According to r²SCAN+rVV10 shifted to the HSE06 gap, CaHg₂Rb₂Se₄ (C2/m, #12) has a calculated optical absorption onset relative to E_g of 0.05 eV, a direct optical absorption onset E_onset at 10 μm⁻¹ of 2.95 eV, a 589 nm absorption coefficient due to k-conserving transitions of 4.4 per μm and a photovoltaic efficiency limit of a 0.5 μm film from direct optical transitions of 25.8 %.

At the r²SCAN+rVV10 level, Na2ZnHf2Se6 (C2/m) shows an average net Bader charge per Na atom of 0.86 e, an average net Bader charge per Zn atom of 0.93 e, an average net Bader charge per Hf atom of 2.13 e and an average net Bader charge per Se atom of -1.15 e.

At the DFT (r2SCAN) level, CrMnPt₆ (P4/mmm, #123) shows a nearest-neighbour Cr–Pt distance of 2.75 angstrom, a shortest Pt–Pt distance of 2.75 angstrom and a nearest-neighbour Mn–Pt distance of 2.76 angstrom.

According to r²SCAN+rVV10, AgBr₂ClSr (P2₁/m, #11) has an energy offset between the first and second valence bands of 0.01 eV.

According to DFT (r2SCAN), La2FeNiSi4 (Amm2) has an average Bader volume of La of 21.0 Å³, an average Bader volume of Fe of 13.9 Å³, an average Bader volume of Ni of 14.4 Å³ and an average Bader volume of Si of 19.0 Å³.

At the hybrid DFT (HSE06) level, AcHg2F8 (I422) shows a calculated single-spin-channel band gap of 4.90 eV.

According to r²SCAN+rVV10, SSe₂ (C2, #5) has an electron DOS effective mass of 0.65 m_0, an effective density of states in the conduction band at 300 K of 1.3e+19 cm^-3, an energy difference between the first and second conduction bands of 0.07 eV, a hole mass of 0.54 m_0, a density of states effective mass of holes of 2.4 m_0 and an effective density of states in the valence band at 300 K of 9.3e+19 cm^-3.

At the hybrid DFT (HSE06) level, BTa₄Te₈ (Pbam, #55) shows a calculated band gap with SOC of 0.00 eV.

According to r²SCAN+rVV10, C4H6PtS6 (P21/c) has an average electron effective mass of 1.70 m_0.

According to hybrid DFT (HSE06), Cl₆HfMn (R-3, #148) has a calculated min. direct gap of 4.51 eV and a calculated band gap with SOC of 4.48 eV.

According to r²SCAN+rVV10, C24H26N8 (P-1) has an average electron effective mass of 4.70 m_0.

According to r²SCAN shifted to the HSE06 gap, Al₃B₈Ga₃O₂₄Y₂ (P1, #1) has a n(589 nm) at 31° from c of 1.71, a principal refractive index at 589 nm (25° from b) of 1.78 and a refractive index at 589 nm in a direction 43° from the a axis of 1.78.

According to DFT (r2SCAN), Ho₅Ir₃ (P6₃/mcm, #193) has an imaginary part of the interband dielectric function at 0.5 eV of 61, an imaginary part of the interband dielectric function at 0.75 eV of 48, an imaginary part of the interband dielectric function at 1 eV of 42, an imaginary part of the interband dielectric function at 1.25 eV of 41, an imaginary part of the interband dielectric function at 1.5 eV of 32 and an imaginary part of the interband dielectric function at 2 eV of 22.

According to r²SCAN+rVV10, Sb₂SrZn₂ (Amm2, #38) has a calculated E_g of 0.0 eV. Experimentally, Sb2SrZn2 (P-3m1) has a band gap of 0.27 eV (polycrystal, thermal gap from the Seebeck maximum).

According to r²SCAN+U, CaMoO₅Si (C2/c, #15) has an average Bader volume of Ca of 12.2 Å³, an average Bader volume of Mo of 10.5 Å³, an average Bader volume of Si of 2.8 Å³ and an average Bader volume of O of 14.3 Å³.

According to r²SCAN+SOC, GeKRbSSe₂ (C2/m, #12) has a SOC-induced valence-band spin splitting of 0.00 meV, a valence-band spin-splitting strength α_v of 0.00 eV Å, a spin-splitting energy ΔE (CB) of 0.00 meV and a conduction-band spin-splitting coefficient α of 0.00 eV Å.

At the r²SCAN+SOC level, C₅H₅Cl₂Ru (C2/c, #15) shows a SOC-induced valence-band spin splitting of 0.00 meV, a valence-band spin-splitting strength α_v of 0.00 eV Å, a spin-splitting energy ΔE (CB) of 0.00 meV and a conduction-band spin-splitting coefficient α of 0.00 eV Å.

At the DFT (r2SCAN) level, IrMgO₆Pt (P-31c, #163) shows an average net Bader charge per Mg atom of 1.78 e, an average net Bader charge per Pt atom of 1.70 e, an average net Bader charge per Ir atom of 2.22 e and an average net Bader charge per O atom of -0.95 e.

According to r²SCAN+rVV10, F₆HgRe (P-1, #2) has a DOS(E_F) (with SOC) of 0.11 per eV per atom.

At the hybrid DFT (HSE06) level, ClCr₂IS₂ (Pmm2, #25) shows a calculated E_g of 1.4 eV.

At the r²SCAN+rVV10 level, AgBaLaSe₃ (Cmcm, #63) shows an electron effective mass along the a axis of 0.51 m_0, an electron effective mass m_e* along the b direction of 1.0 m_0 and an effective electron mass in the c direction of 1.1 m_0.

According to r²SCAN+rVV10, KMg₄Sb₃ (P4/mmm, #123) has a calculated E_g of 1.0 eV.

According to DFT (r2SCAN), the Mössbauer hyperfine parameters of 119Sn in AuP₄Sn₅ (I4/mmm, #139) has an average Mössbauer isomer shift (IS) referenced to CaSnO₃ or SnO₂ of 2.43 mm/s.

According to DFT (r2SCAN), KTb2CuS4 (Cmcm) (remark: 4f levels left out) has a band gap pressure coefficient of -36.3 meV/GPa, a calculated volumetric deformation potential of the energy gap of 2.10 eV, a calculated direct-gap volume deformation potential a_V of 1.68 eV and a bulk modulus −V(∂P/∂V) of 57.7 GPa.

According to hybrid DFT (HSE06), K₂Pb₂S₃ (I2₁3, #199) has a calculated min. direct gap of 2.27 eV, a calculated band gap with SOC of 1.49 eV and a calculated direct band gap with SOC of 1.56 eV.

At the r²SCAN+rVV10 level, InSbZn (Pnma, #62) shows a ΔH_f of 0.0 eV per atom.

At the DFT (r2SCAN) level, CuNiRhTi (Pmmm, #47) shows a ħω_p of 2.70 eV, a Fermi velocity v_F (rms) of 4.12 ×10⁵ m/s, a product of electrical resistivity ρ and carrier mean free path λ of 32.6 ×10⁻¹⁶ Ω m², a lowest plasma frequency ω_p of 2.40 eV, a maximum plasma energy ħω_p of 2.98 eV and a ρ × λ (best axis) of 28.8 ×10⁻¹⁶ Ω m².

At the DFT (r2SCAN) level, In₆Sn₂Sr (P4/mmm, #123) shows a shortest Sn–Sn distance of 2.95 angstrom, a nearest-neighbour In–Sn distance of 3.09 angstrom, a shortest In–In distance of 3.25 angstrom and a nearest-neighbour Sr–Sn distance of 3.57 angstrom.

At the DFT (r2SCAN) level, GaZn₇ (Fm-3m, #225) shows an average net Bader charge per Zn atom of 0.02 e and an average net Bader charge per Ga atom of -0.11 e.

According to DFT (r2SCAN), LaPd3Au2 (P6/mmm) has an imaginary part of the interband dielectric function at 3 eV of 10 and an imaginary part of the interband dielectric function at 5 eV of 6.1.

At the DFT (r2SCAN) level, Ti6PtBi (Pm-3) shows a ΔH_f of -0.4 eV per atom.

At the r²SCAN+rVV10 level, SrFeC (P4/nmm) shows a mass density of 4.75 g/cm³.